Computed values

HfSTe, sheet by PBEsol -> average distance from each atom to its closest neighbor 2.647 Å, vertical distance between the top and bottom atoms 3.389 Å, unit-cell parameter a 3.641 Å, mean distance d_avg of the 6 nearest atoms from the Hf site 2.711 Å
VHf₂Se₆ (P3̄m1) by PBEsol (remark: doubtful: it includes the strain energy of another functional's geometry) -> E_form -1.07 eV/atom
MgZnW₂O₆ (R3) by r2SCAN -> density of states within about 0.2 eV of the Fermi energy 0.518 states/eV per atom
LaCd₄ (I4/mmm), sheared by +1.8% between the [100] and [001] axes by r2SCAN -> density of states within about 0.2 eV of the Fermi energy 0.705 states/eV per atom, strain energy 0.642 meV/atom, shearing stress 0.437 GPa
rhombohedral BiFeO₃ (R3c), under an applied pressure of 10 GPa by PBE -> average volume per atom 11.8 A^3/atom; vs experimental value: BiFeO3 (R3c) at ambient pressure: volume 12.36 Å³/atom (296 K, diffraction)
W₄Se₇Te (P3m1) by PBE+D3(BJ) -> unit-cell parameter a 3.305 Å, c-axis length 25.82 Å, ρ 9.622 g/cm3, average distance from each atom to its closest neighbor 2.551 Å, min. Se–1NN distance 2.531 Å, d_max from Se to its first coordination shell 2.539 Å
Cd₃Zn₂O₅ (R3̄m), under uniaxial strain of -1% in the [0001] direction by PBE (remark: doubtful) -> density of states within about 0.2 eV of the Fermi energy 0.020 states/eV per atom
Ca₂Zn₃O₅ (R3m) by MACE-MPA-0 (machine-learned potential) -> Hill-averaged shear modulus GH 19.30 GPa, Hill Young's modulus EH 54.17 GPa, elastic stiffness constant C11 138.9 GPa, elastic stiffness constant C12 77.11 GPa, elastic stiffness constant C13 62.35 GPa, elastic stiffness constant C33 160.8 GPa
TaWSi₂ (R3̄m) by r2SCAN -> average volume per atom 16.2 A^3/atom
PbO, sheet, +0.5% uniaxial strain along a shortest lattice vector by PBE -> conduction band minimum below the vacuum level 2.02 eV
YSc₄InN₆ (Cm), uniaxial [010] strain of -4.5%, laterally clamped by r2SCAN -> average distance from each atom to its closest neighbor 2.200 Å, min. N–1NN distance 2.178 Å, d_max from N to its first coordination shell 2.462 Å
GaAlAsSb (P3m1), under biaxial strain of -1% in the (0001) plane by PET-OMAD-S (machine-learned potential) -> average volume per atom 25.2 A^3/atom
Sr₂PH (P4/mmm) by PET-MAD-S 1.6 (machine-learned potential) -> lowest q = 0 optical phonon frequency ν_opt (minus sign if imaginary) -37.78 1/cm
ScInN₂ (P4/mmm), under uniaxial strain of -2% in the [110] direction by PBE -> calculated min. direct gap 1.010 eV
W₃MoGeSi₇ (Amm2) by PBEsol -> density of states within about 0.4 eV of the Fermi energy 0.141 states/eV per atom
CaMgCuS₃ (P6̄), under uniaxial strain of +2% in the [0001] direction by PBE -> unit-cell parameter a 6.307 Å, c-axis length 3.712 Å, ρ 2.910 g/cm3, average distance from each atom to its closest neighbor 2.404 Å, min. Cu–1NN distance 2.224 Å, d_max from Cu to its first coordination shell 2.224 Å
KFeS₂ (C2/c) by PBEsol -> average volume per atom 22.8 A^3/atom; vs experimental value: volume 24.80 Å³/atom (diffraction)
HfNbN₂ (P6̄m2) by PBE -> average volume per atom 11.2 A^3/atom
AlB₂N₂Sb (Cm) by optB86b-vdW (remark: doubtful: the gap is so narrow that the bands may be crossed or inverted) -> calculated min. direct gap 1.142 eV
AlB5N6 (P3m1), +2% uniaxial strain along [1-100], other dimensions held by PBE -> strain energy 5.499 meV/atom, uniaxial normal stress (compression negative) 13.29 GPa
TiSnS₂Se₂, freestanding sheet, in the HfSnS₂Se₂ lattice by LDA (VWN) -> density of states within about 0.2 eV of the Fermi energy 0.241 states/eV per atom
PbPtBr6 (R-3m) by PBE -> ρ 4.356 g/cm3, average distance from each atom to its closest neighbor 2.579 Å, unit-cell parameter a 12.53 Å, c-axis length 7.419 Å, d_avg (Br site to first-shell neighbours) 2.510 Å
Mn₂SSe (C222), sheared by +3.38% between the [001] and [100] axes by HSE06 -> net magnetization 0.00 Bohr magnetons per atom
Cd₂ZnSSe₂ (Cm), under biaxial strain of -2% in the (100) plane by LDA -> calculated min. direct gap 0.488 eV
Sn3PtS8 (R-3m) by PET-MAD-S 1.6 (machine-learned potential) -> Hill-averaged shear modulus GH 29.24 GPa, Hill Young's modulus EH 72.66 GPa, elastic stiffness constant C11 84.93 GPa, elastic stiffness constant C12 26.01 GPa, elastic stiffness constant C13 23.95 GPa, elastic stiffness constant C33 107.6 GPa
Na₄PbCTe (R3m) by PBE (remark: doubtful) -> reciprocal of the direction-averaged inverse hole effective mass 1.488 mₑ
V₂SSe₃ (P3m1), in the Nb₂SSe₃ lattice by HSE06 -> largest local spin magnetic moment μ_spin 1.227 μ_B
HfSiO4 (I-4m2) by PBEsol (remark: doubtful) -> c-axis length 9.816 Å, mean distance d_avg of the 6 nearest atoms from the Hf site 2.050 Å
B₆N₅Sb (R32) by rev-vdW-DF2 (remark: doubtful) -> me* 0.92 mₑ
ZrSi₅C₃Ge₃ (Pm), under an applied pressure of 16 GPa by revPBE -> average volume per atom 13.7 A^3/atom
AuCuSn₂ (Pnnm) by RPBE -> density of states within about 0.2 eV of the Fermi energy 0.321 states/eV per atom
In₂Al₂P₃As (Amm2) by HSE06@PBE -> calculated min. direct gap 2.044 eV